hybrid DFT (HSE06) gives FeAgO4 (iron silver oxide) [I-4, #82] (+0.8% (100) biaxial strain) a net magnetic moment μ of 0.2 μ_B/atom.
hybrid DFT (HSE06) gives Cs2NaCoC6N6 [Fm-3m] a computed lowest direct bandgap of 6.866 eV and a hole effective mass (harmonic mean over directions) of 4.862 m_0.
hybrid DFT (HSE06) gives As2Ga7P5 [I-4m2, #119] a computed energy band gap of 2.1 eV.
DFT (PBEsol) gives Fe2PtNi3 [P4/mmm] (-2.4% biaxial strain in the (001) plane, other dimensions held) a density of states within about 0.2 eV of the Fermi energy of 1.019 states/eV per atom, a spin polarization near EF of -38.00 %, a maximum spin magnetic moment on a single atom of 2.564 μ_B, a strain energy per atom of 22.84 meV atom⁻¹ and a mean in-plane stress (negative in compression) of -14.04 GPa.
SCAN gives Al6Si5 (aluminum silicide) [R-3c, #167] a hole effective mass (harmonic mean over directions) of 0.370 m_0.
DFT (PBEsol) gives TiVCSi [P-3m1] a density of states within about 0.2 eV of the Fermi energy of 0.421 states/eV per atom, an arithmetic mean of the Voigt and Reuss shear moduli of 137.0 GPa, a Young's modulus (Voigt–Reuss–Hill average) of 333.8 GPa, an elastic stiffness constant C11 of 338.3 GPa, an elastic stiffness constant C12 of 96.76 GPa and an elastic stiffness constant C13 of 138.1 GPa.
MS-B86bl gives Ti3MoAl2 [P-3m1] (+1.5% uniaxial strain along [0001], other dimensions held) (remark: doubtful: the average over energy may be far from the value at the Fermi level itself, and can even change the other way) a density of states within about 0.2 eV of the Fermi energy of 0.418 states/eV per atom.
hybrid DFT (HSE06) predicts that CsCu2P (cesium copper phosphide) [I4_1/amd, #141] (pressure: 2 GPa) has a computed lowest direct bandgap of 1.832 eV.
hybrid DFT (HSE06) gives ordered Sn0.1Ge0.1Si0.8 [Imm2, #44] (uniaxial strain ε = -1% along [001]) an average volume per atom of 21 A^3/atom.
HSEsol gives Ti2Ge [I4/mcm] a computed energy band gap of 0.0 eV.
DFT (LDA) gives ClHNa2 [P4/mmm, #123] an average volume per atom of 18 A^3/atom.
optPBE-vdW gives Li2RuBr6 (lithium ruthenium bromide) [R-3, #148] a maximum spin magnetic moment on a single atom of 1.358 μ_B.
DFT (PBEsol) predicts that Na2Ta2Se3S [P3m1] has a hole effective mass (harmonic mean over directions) of 0.699 m_0.
Measurements on unstrained C20H18 (C2) find a volume of 9.16 Å³/atom (130 K, diffraction). PET-MAD-S 1.6+D3(BJ) (machine-learned potential) predicts that C20H18 [C2, #5] (+3.6% (001) biaxial strain) has an average volume per atom of 9 A^3/atom.
PBEsol+DMFT predicts that Ge2NbSi2W [C2/m, #12] (pressure: 10 GPa) has a maximum PM-phase persistent d-shell moment of 0.100 μ_B, a largest unscreened (instantaneous) d-shell local moment of 1.713 μ_B and a quasiparticle mass enhancement of 1.042.
HSEsol predicts that SrCuGe [P63/mmc] has an average volume per atom of 23 A^3/atom.
SCAN+rVV10 predicts that TaPd2Au [I4/mmm] (on the lattice of TaPd2Cu) has a density of states within about 0.2 eV of the Fermi energy of 0.500 states/eV per atom and a Fermi-surface average of vF of 4.146 10⁵ m/s.
SevenNet-0 (machine-learned potential) gives MgRuPtIn [P4/mmm] (remark: doubtful: it relaxed to a cell whose proportions differ from the given one's by over 8%) a softest optical mode frequency at q = 0 (negative if unstable) of 48.46 cm^-1.
SevenNet-l3i5 (machine-learned potential) gives intermetallic ReCr5 [Cmmm, #65] an arithmetic mean of the Voigt and Reuss shear moduli of 73.57 GPa, a Young's modulus (Voigt–Reuss–Hill average) of 199.3 GPa, a Poisson's ratio (Hill) of 0.354, a polycrystalline longitudinal sound velocity of 5.687 km/s, a S-wave velocity of the polycrystalline material of 2.701 km/s and a Debye temperature from elastic constants of 392.5 K.
HSE12s predicts that intermetallic ZrPt5Co2 [I4/mmm, #139] (AFM stacking of FM (001) layers) has a net magnetic moment μ of 0.0 μ_B/atom.
rVV10 predicts that W3S2 [I4/mmm] has an average volume per atom of 17 A^3/atom.
DFT (r2SCAN) predicts that WN [P63mc] (+1.6% biaxial strain in the (0001) plane) has a strain perpendicular to the (0001) plane of -1.074 %.
rigid-ion Morse (force field) gives Ba3Sr5Ti8O24 (barium strontium titanium oxide) [P4/mmm, #123] (+3% (110) biaxial strain) a strain energy per atom of 22.67 meV atom⁻¹ and a mean in-plane stress (negative in compression) of 9.332 GPa.
HSE06+D3 gives Ga2SSb2Se5 [Cm, #8] (uniaxial strain ε = -1.5% along [001]) a maximum distance from Ga to its first-shell neighbors of 2.645 Å and an average transverse strain of 0.299 %.